{"compound": "Tl3Mn2I8", "space_group": "C2/m", "method": "r²SCAN+U+rVV10", "size of the spin moment per manganese atom with spin-orbit interaction included [μB]": 4.47, "total spin magnetic moment with spin-orbit coupling [μB per formula unit]": 9.14}
{"compound": "SnK2AsH", "space_group": "P21/m", "method": "r²SCAN+rVV10", "centre of gravity of the occupied As 4s states with respect to the top of the valence band [eV]": -10.07, "electron occupation of the 4p subshell per arsenic atom": 4.1, "centre of gravity of the occupied As 4p states with respect to the top of the valence band [eV]": -1.81, "electron occupation of the 1s subshell per hydrogen atom": 1.2, "centre of gravity of the occupied H 1s states with respect to the top of the valence band [eV]": -4.70}
{"compound": "ScAuGeS3", "space_group": "Cmcm", "method": "r2SCAN", "average partial charge on gold by Bader partitioning [e]": 0.07, "average partial charge on scandium by Bader partitioning [e]": 1.88, "average partial charge on germanium by Bader partitioning [e]": 0.95, "average partial charge on sulfur by Bader partitioning [e]": -0.96}
{"compound": "CuBaSi3", "space_group": "I4mm", "method": "r2SCAN", "bulk modulus B_0 [GPa]": 71}
{"compound": "Th7Ir3", "space_group": "P63mc", "method": "r2SCAN", "electronic density of states N(E_F) with SO coupling [per eV per atom]": 1.07}
{"compound": "La2RhAl3", "space_group": "R-3m", "method": "r2SCAN", "imaginary part of the interband dielectric function at 0.5 eV": 70, "imaginary part of the interband dielectric function at 0.75 eV": 51, "imaginary part of the interband dielectric function at 1 eV": 51, "imaginary part of the interband dielectric function at 1.25 eV": 40, "imaginary part of the interband dielectric function at 1.5 eV": 36, "imaginary part of the interband dielectric function at 2 eV": 22}
{"compound": "Ni2TaB2", "space_group": "Cmc21", "method": "r2SCAN", "absorption cross section per unit volume of a small sphere in water from 400 to 700 nm [μm²/μm³]": 14, "absorption cross section per unit volume of a small sphere in water from 700 to 1350 nm [μm²/μm³]": 4.4}
{"compound": "CuSbAsTe", "space_group": "R-3m", "method": "HSE06", "calculated E_g (with SOC) [eV]": 0.00}
{"compound": "Ga2CoO4", "space_group": "P4122", "method": "HSE06", "calculated direct band gap [eV]": 2.85}
{"compound": "IrMo", "space_group": "P4/mmm", "method": "r2SCAN", "V/N [Å^3/atom]": 14.8, "measured": "IrMo (Pmma): volume 14.64 Å³/atom (diffraction)"}
{"compound": "Au5Ge", "space_group": "Cmmm", "method": "r2SCAN", "electronic density of states N(E_F) with SO coupling [per eV per atom]": 0.25}
{"compound": "Ni4MoTi5", "space_group": "P4/mmm", "method": "r2SCAN", "remark": "metallic, and in good metals electrons carry most of the heat", "Pugh ratio (K/G)": 3.50, "longitudinal sound velocity [km s⁻¹]": 5.81, "shear sound velocity [km s⁻¹]": 2.64, "average sound velocity [km s⁻¹]": 2.98, "Debye temperature (Θ_D) [K]": 369, "κ_L,min [W m-1 K-1]": 1.1}